Simulation summary

Compound & Symmetry & System & Theory & Remark & Work function φ [eV] & measured \\
\hline
SrCo2GeP & I4mm & (100) surface, 3.8 Å film & HSE06 & - & 4.31 & - \\
cubic Hf$_6$In$_2$S(111) surface & Fm$\bar{3}$m & 5.3 Å film & HSE06 & - & 4.23 & - \\
Ca$_3$Pd & - & (010)-oriented film, about 10 Å thick & optB86b-vdW & - & 2.83 & - \\
trigonal Co$_2$GaGe$_2$(0001) surface & P$\bar{3}$m1 & 18.9 Å film & PBEsol & - & 4.72 & - \\
LaYBi2 & R-3m & (11-20) surface, 9.1 Å film & LDA & - & 3.90 & - \\
tetragonal SrMoNiP$_2$(100) surface & I$\bar{4}$m2 & 3.9 Å film & PBEsol+SOC & - & 4.14 & - \\
Ni$_2$Sn$_3$ & - & (0001)-oriented film, about 11 Å thick, with Co for the outermost Ni & HSE06 & doubtful & 3.90 & - \\
SbSe2 & R-3m & sheet, 1 layer & r²SCAN-L & - & 5.29 & - \\
FePd2Zn & - & (110) film, about 8 Å thick & HSE06 & - & 4.43 & - \\
tetragonal TaPtZn$_2$(110) surface & P4mm & 6.0 Å film & HSE06 & - & 4.52 & - \\
NbWS$_3$Se & - & Br substituting for Se in a sheet, 1 in 6 & r²SCAN & doubtful & 5.94 & - \\
CaPd4In2 & P42/mnm & (100) surface, 3.9 Å film & r²SCAN & - & 4.17 & - \\
orthorhombic Sr$_3$InAlSi$_2$(010) surface & Imm2 & 4.8 Å film & r²SCAN+SOC & - & 2.49 & - \\
rhombohedral Bi$_2$SbTe(11$\bar{2}$0) surface & R$\bar{3}$m & 11.5 Å film & PBEsol & doubtful & 4.29 & - \\
USiS & P4/nmm & (100) surface, 3.7 Å film & r²SCAN+SOC & - & 4.69 & - \\
monoclinic Sr$_2$PtZn(100) surface & P2$_1$/m & 11.5 Å film & HISS & - & 3.06 & - \\
tetragonal MgZr(110) surface & P4/nmm & 10.8 Å film & HSE06 & - & 3.48 & - \\
C & P6/mmm & sheet, 4 layers & LDA & - & 4.66 & C (graphene, P63/mmc): work function = 4.39 eV (monolayer, threshold X-PEEM) \\
BiIn$_3$Te$_6$ & - & neutral Te antisite on the In site (6-fold site) in a sheet, 40-atom cell & HSE06 & doubtful & 4.18 & - \\
monoclinic Ti$_3$V$_2$N$_4$(001) surface & C2/m & 12.4 Å film & r²SCAN & - & 3.84 & - \\
Nb2GaN & P63/mmc & (11-20) surface, 7.8 Å film & HSE06 & - & 3.65 & - \\
rhombohedral RuRh$_2$Co(11$\bar{2}$0) surface & R$\bar{3}$m & 6.6 Å film & r²SCAN & doubtful & 4.42 & - \\
SnSi4C3Ge2 & Imm2 & sheet, 2 layers & r²SCAN+rVV10 & doubtful & 4.35 & - \\
tetragonal Nb$_5$In(110) surface & P4/mmm & 9.6 Å film & TASK & - & 4.24 & - \\